Calculated properties

Task: estimate the PBE force theorem, Monte Carlo result for cubic MnPtBe₂ (space group Fm3̄m) (transition: Curie).
Answer: T_C from force-theorem J_ij 463 K

Q: What does r2SCANh give for NaSnN (space group P63mc)?
A: The theoretical electronic band gap is 1.94 eV.

Q: What does r2SCAN+rVV10 give for monoclinic NaLaLu₂O₅ (space group Cm)?
A: The magnetization M is 0.00 μ_B/atom.

Q: What does r²SCAN give for cubic Os₂ZrSi (space group Fm3̄m) (spin polarisation off)?
A: The volume per atom is 15.1 A^3/atom.

Task: estimate the r2SCAN+U linear response, Monte Carlo result for PmNiO3 (space group Pnma) (transition: Curie).
Answer: Curie temperature from linear-response exchange parameters 499 K

Task: estimate the r²SCAN result for tetragonal EuPt₂Cd₂ (space group I4/mmm).
Answer: magnetization M 1.39 μ_B/atom

Q: What does r²SCAN give for tetragonal Fe2B (space group I4/mcm)?
A: The magnetization M is 1.55 μ_B/atom.
When it is measured, the saturation moment per atom is 1.28 μB (Al2Cu type, bulk magnetic measurements).

Q: What does HSE06 give for hexagonal ordered K₀.₅Na₀.₅S (space group P6₃/mmc)?
A: The theoretical lowest direct bandgap is 2.29 eV.

Task: estimate the r²SCAN result for monoclinic Sc₄Sn₃S₁₂ (space group P2/m).
Answer: ΔE_f -1.33 eV per atom

Q: What does r²SCAN give for MnCoRhSb (space group F-43m)?
A: The volume per atom is 14.7 A^3/atom.

Q: What does r²SCAN give for cubic potassium hexachlorotellurate(IV)?
A: The volume per atom is 29.3 A^3/atom.
When K2TeCl6 (Fm-3m) is measured, the volume is 28.96 Å³/atom (diffraction).

Task: estimate the DD-r2SCANH with spin-orbit coupling result for rhombohedral BeSn(BO₃)₂ (space group R3̄).
Answer: theoretical electronic band gap 7.39 eV

Q: What does r²SCAN give for CaTiF6 (space group R-3)?
A: The magnetization M is 0.00 μ_B/atom.

Task: estimate the r²SCAN result for loellingite iron diarsenide.
Answer: shear modulus 127 GPa and E-modulus 297 GPa

Q: What does r2SCAN+rVV10 give for monoclinic zirconium trisulphide (ZrS₃) (space group P2₁/m)?
A: The volume per atom is 20.9 A^3/atom.

Q: What does r2SCAN+U give for orthorhombic K₂MnP₂O₇ (space group Pmmn)?
A: The magnetization M is 0.00 μ_B/atom.

Task: estimate the PBE result for orthorhombic Na₃H(OH)₂ (space group Cccm).
Answer: volume per atom 13.8 A^3/atom

Q: What does r²SCAN give for tetragonal Cs₂AgCdCl₆ (space group I4/mmm)?
A: The max. atomic moment is 0.33 Bohr magnetons, the saturation magnetic polarisation J_s is 0.00 T and the energy change from FM to the most stable non-FM ordering is -11.9 meV per magnetic atom.

Task: estimate the r2SCANh result for AlSbTe (space group Cc).
Answer: magnetization M 0.00 μ_B/atom

Q: What does PBE give for MnVF6 (space group R-3)?
A: The density is 3.17 g/cm3.

Q: What does HSE06 give for monoclinic Cs₂(OH)I (space group P2₁/m)?
A: The theoretical lowest direct bandgap is 4.71 eV.

Q: What does r²SCAN give for monoclinic NaMnMoN₃ (space group Cc)?
A: The max. atomic moment is 3.64 Bohr magnetons, the saturation magnetic polarisation J_s is 0.00 T and the energy change from FM to the most stable non-FM ordering is -110 meV per magnetic atom.

Task: estimate the r²SCAN result for tetragonal KCuNiO₃ (space group P4₁22).
Answer: ΔE_f -1.12 eV per atom

Task: estimate the PBE result for rhombohedral TaFe₄Ge₂ (space group R3m).
Answer: magnetization M 0.43 μ_B/atom